MACE-MPA-0 (machine-learned potential) predicts that PdGe (palladium germanide) in P6₃mc (keeping the PbGe lattice) has a lowest optical phonon at the zone centre (negative if imaginary) of 12.36 cm⁻¹.
DFT-HSE06 predicts that Hf₃SiO₈ in P2/m has a theoretical band gap of 4.69 eV.
revTPSS gives Ti₂MoVSi₄ (titanium molybdenum vanadium silicide) in Pmmm a theoretical band gap of 0.00 eV.
PET-OMat-S (machine-learned potential) gives MAB phase Mo₂AlB₂ in Cmmm a formation energy of -0.46 eV per atom.
SevenNet-l3i5 (machine-learned potential) gives Ba₂ZrTiO₆ (barium zirconium titanium oxide) in P4/mmm a volume of 14.3 Å³ per atom.
DFT-PBE gives Fe₂CoNiB₄ (iron cobalt nickel boride) in Pm a shortest distance from Fe to its first shell of neighbours of 2.110 Å and a longest distance from Fe to its first shell of neighbours of 2.153 Å.
PBE+D3(BJ) predicts that t-Se (at p = 1 GPa) has a volume of 23.4 Å³ per atom. Experiment gives Se (P3121) at ambient pressure a volume of 27.26 Å³/atom (diffraction).
SevenNet-l3i5 (machine-learned potential) gives 8H-ZnS in P63mc a volume of 20.2 Å³ per atom. In experiments on it, the volume is 19.71 Å³/atom (8-layer polytype, diffraction).
PBE0 gives SrTiO₃ (strontium titanium oxide) in P6₃/mmc (+1.2% equibiaxial strain in (0001)) a theoretical smallest direct gap of 4.033 eV. When unstrained SrTiO3 (cubic perovskite) is measured, the smallest direct gap is 3.75 eV (298 K, Gamma-Gamma).
GFN1-xTB (tight binding) predicts that CoNiSi₂ (cobalt nickel silicide) in Pmn2₁ has a volume of 12.8 Å³ per atom.
DFT (LDA) predicts that Te in Pm-3m has a volume of 30.9 Å³ per atom. Experiment gives Te (P3221) a volume of 33.77 Å³/atom (diffraction).
DFT-PBE predicts that YLuSc₂O₆ (yttrium lutetium scandium oxide) in P-6m2 has a density of 5.535 g/cm³, a mean distance to the nearest neighbour of 2.110 Å, a lattice constant a of 3.550 Å, a lattice constant c of 24.73 Å and a mean distance from the Lu site to its 6 nearest neighbours of 2.271 Å.
DFT-PBEsol gives Ga2S3 in R-3 a theoretical smallest direct gap of 0.475 eV. Experimentally, Ga2S3 (Cc) has a band gap of 2.8 eV.
PET-OMat-S (machine-learned potential) gives Cd₂Sn₂S₃Te in Pmmm a lowest optical phonon at the zone centre (negative if imaginary) of -86.46 cm⁻¹.
DFT-PBE gives HfTa5C6 in C2/m a volume of 11.4 Å³ per atom.
MACE-MPA-0 (machine-learned potential) gives SnCO₄ in P4/nbm (remark: without LO-TO splitting) a highest zone-center phonon frequency of 920 cm⁻¹.
MACE-MPA-0 (machine-learned potential) gives Ta₃Mo₃C₄ (tantalum molybdenum carbide) in P3m1 a volume of 12.3 Å³ per atom.
vdW-DF predicts that HfTiSi₂ (hafnium titanium silicide) in Pmc2₁ has a density of states within about 0.4 eV of the Fermi level of 0.350 states/eV per atom.
DFT-PBEsol gives a two-dimensional crystal of CrOBr an electron affinity of 4.65 eV.
DFT-PBEsol predicts that GaAlNP in Pmc2₁ (-1.5% equibiaxial strain in (001)) has a lattice constant a of 3.453 Å, a lattice constant b of 5.947 Å, a lattice constant c of 5.729 Å, a density of 3.999 g/cm³, a mean distance to the nearest neighbour of 2.028 Å and a shortest distance from Al to its first shell of neighbours of 1.894 Å.
DFT-PBE gives ZrMnSi (zirconium manganese silicide) in Pnma (NSP calculation) (remark: doubtful: it includes the strain energy of another functional's geometry) an energy relative to the ferromagnetic start of 212.6 meV per Mn atom.
SevenNet-0 (machine-learned potential) gives intermetallic Ni₄CuSn₅ in P4/m a volume of 17.0 Å³ per atom.
DFT (LDA) gives 1T-HfS₂ ((0001) biaxial strain, ε∥ = +3%, ε⊥ = 0) a theoretical smallest direct gap of 1.626 eV.
CHGNet 0.3.0 (machine-learned potential) predicts that intermetallic Ti₂CrAg₂ in I4/mmm (at p = 7.5 GPa) (remark: doubtful: it relaxed to a cell whose proportions differ from the given one's by over 8%) has a volume of 15.8 Å³ per atom.
PET-OMat-S (machine-learned potential) gives intermetallic NbWAl₆ in P4/mmm (remark: without LO-TO splitting) a highest zone-center phonon frequency of 367 cm⁻¹.
DFT-r2SCAN gives intermetallic TaNb₂Co₃ in P4/mmm (NSP calculation) a density of states within about 0.4 eV of the Fermi level of 1.004 states/eV per atom.
LAK predicts that MgO in P42/mnm has a hole mass (harmonic mean over directions) of 2.048 m_e.
DFT-PBEsol gives wurtzite SiC (applied [0001]–[1-100] shear of +3.38%) (remark: without LO-TO splitting) a highest zone-center phonon frequency of 828 cm⁻¹. Experimentally, unstrained SiC (3-layer polytype, F-43m) has a highest zone-centre phonon of 795 cm⁻¹ (Raman).
revPBE gives Ag₂IBr in P4/mmm a theoretical smallest direct gap of 2.439 eV.
DFT-r2SCAN gives spinel ZnCr₂O₄ (-1.2% equibiaxial strain in (001)) (remark: not the ground state) a largest spin moment on one atom of 2.442 μB, an energy relative to the unstrained cell of 2.552 meV/atom and a mean in-plane stress, positive in tension of -3.312 GPa.
DFT-r2SCAN predicts that wurtzite AlAs has a volume of 22.9 Å³ per atom. When AlAs (F-43m) is measured, the volume is 22.67 Å³/atom (diffraction).
DFT-PBE gives intermetallic Li₄PdCdAl₂ in R3m (keeping the Li₄PdCdIn₂ lattice) a density of states within about 0.2 eV of the Fermi level of 0.360 states/eV per atom.